YNi2B2C (space group #139) was studied in LAK, where its magnetic moment equals 0.0 μB per atom. Experimentally, CuCd(SeO3)2 (P21/c) has a volume of 14.13 Å³/atom (293 K, diffraction). Within r²SCAN, CuCd(SeO3)2 (space group #14) is found to have a mean atomic volume of 14 Å³/atom. When FeTe2 (Pnnm) is measured, the band gap is 0.35 eV (electrical transport). marcasite FeTe2 (space group #58) was studied in HSE06, corrected for spin-orbit coupling, where its theoretical Eg equals 1.3 eV. Measurements on ZnSO4·7H2O (P212121) find a formation enthalpy of -3077 kJ/mol for ZnSO4(H2O)7 (orthorhombic). goslarite (ZnSO4·7H2O) was studied in r²SCAN+D4, where its formation energy equals -1.2 eV per atom. Measurements on CuMnO2 (C2/m) find a volume of 11.38 Å³/atom (diffraction). Within RPBE, CuMnO2 (space group #12) is found to have a mean atomic volume of 12 Å³/atom. In the lab, YAg2 (I4/mmm) shows a = 3.701, c = 9.201 Å (MoSi2 type). Within vdW-DF3-opt2, YAg2 (space group #139) is found to have a lattice parameter along the a axis of 3.707 Å and a lattice parameter c of 9.160 Å. Measurements on ScRh (Pm-3m) find a volume of 16.45 Å³/atom (diffraction). CsCl-type ScRh was studied in HSE06, where its mean atomic volume equals 16 Å³/atom. As measured, BaSnS2 (P21/c) has a band gap of 2.4 eV (monoclinic). BaSnS2 (space group #14) (on the r2SCAN+rVV10 structure) was studied in B3LYP, where its theoretical Eg equals 2.9 eV. Measurements on FeAl (Pm-3m) find an ordered moment of 0 μB (for Fe). B2 FeAl was studied in PBE0, where its spin contribution to the Fe magnetic moment equals 2.81 μ_B. When CsF (Fm-3m) is measured, the bulk modulus is 25 GPa. Within revTPSS, B1 CsF is found to have a bulk modulus B of 21 GPa. In experiments on CaCl2 (Pnnm), the band gap is 10.5 eV (single crystal, XPS and quantum yield). Within rVV10, orthorhombic CaCl2 (space group #58) is found to have a theoretical minimum direct band gap of 5.29 eV. Experimentally, LiF (Fm-3m) has a zone-centre TO phonon of 308 cm⁻¹ (table mostly at 300 K). LiF (space group Fm-3m) was studied in B3LYP, where its ωTO(Γ) equals 270 cm^-1.